Calculated properties

C₁₆H₈N₂ (space group P-1) (1 GPa) was studied in r2SCAN+D3(BJ), where its average volume per atom equals 9 A^3/atom. Measurements on C16H8N2 (P-1) at ambient pressure find a volume of 10.38 Å³/atom (103 K, diffraction).
SbPbF7 (space group P-1) was studied in HSE06, where its calculated minimum direct energy gap equals 5.587 eV and its hole effective mass m_h* harmonically averaged over directions equals 2.932 m0.
Cs₂LiVI₆ (space group P-3m1) (+2% strain applied along the [0001] axis) was studied in PBEsol+DMFT, where its largest persistent d-electron local moment in the paramagnet equals 2.173 μB and its maximum instantaneous local moment of a d shell equals 2.428 μB.
Within WC, B3Al5As3Bi5 (space group R3m) is found to have a density of states N(E) averaged over approximately E_F ± 0.4 eV of 0.122 states/eV per atom.